First-principles data

In the lab, CdTe (F-43m) shows a thermal conductivity of 7.5 W/(m K) (300 K). In the lab, CdTe (sphalerite, F-43m) shows a thermal conductivity of 5.85 W/(m K) (300 K). In the lab, CdTe (zincblende, F-43m) shows a thermal conductivity of 0.06 W/(cm K), or 6 W/(m K). When wurtzite CdTe [P6_3mc] is calculated with GGA-PBEsol, the lattice thermal conductivity at 300 K, averaged over x, y and z is 5.091 W m-1 K-1, the in-plane (⊥ c) lattice thermal conductivity at 300 K is 4.915 W m-1 K-1, the phonon thermal conductivity along the c-axis at 300 K is 5.444 W m-1 K-1 and the Tr(κ_L)/3 at 300 K with zero isotopic mass variance is 5.167 W m-1 K-1.